Simulation summary

crystal	symmetry	system	experiment	method	remark	volume [Å³ per atom]
WMo₂Si₆	C222	-	-	rSCAN	-	13.3
In5Sc3N8	Cmm2	-1.5% biaxial strain in the (010) plane	-	PBEsol	-	14.8
alpha-Si₃N₄	-	(0001) plane strained biaxially by +1%	unstrained Si3N4 (P31c): volume = 10.49 Å³/atom (diffraction)	GFN1-xTB (tight binding)	-	11.6
2H-SiC	P63mc	-0.5% uniaxial strain along [0001]	unstrained SiC (P63mc): volume = 10.34 Å³/atom (diffraction)	PBE	-	10.5
C	Fd3̄m	(110) plane strained biaxially by +2%	unstrained C (Fd-3m): volume = 5.67 Å³/atom (293 K, diffraction)	PET-OMat-S+D3(BJ) (machine-learned potential)	-	5.8
PtIn₂	I4/mcm	-	PtIn2 (Fm-3m): volume = 21.48 Å³/atom (diffraction)	PET-OMat-S (machine-learned potential)	-	21.1
Mn6SnGe	P4/mmm	-	-	SevenNet-l3i5 (machine-learned potential)	not the ground state	13.5
TeMoN₃F₃	Cm	-	-	PBE	-	25.8
SnZn₅S₆	P3m1	-	-	revPBE	-	22.6
ZrSi	P6₃/mmc	(0001) plane strained biaxially by -1.6%	unstrained ZrSi (Cmcm): volume = 17.49 Å³/atom (diffraction)	PBEsol	-	19.7
Ba₂PbSnO₆	P4/mmm	(001) plane strained biaxially by -0.5%	-	PBEsol	-	14.7
Mo₂Ga₃	P4/m	-	-	PET-OMat-S (machine-learned potential)	-	15.5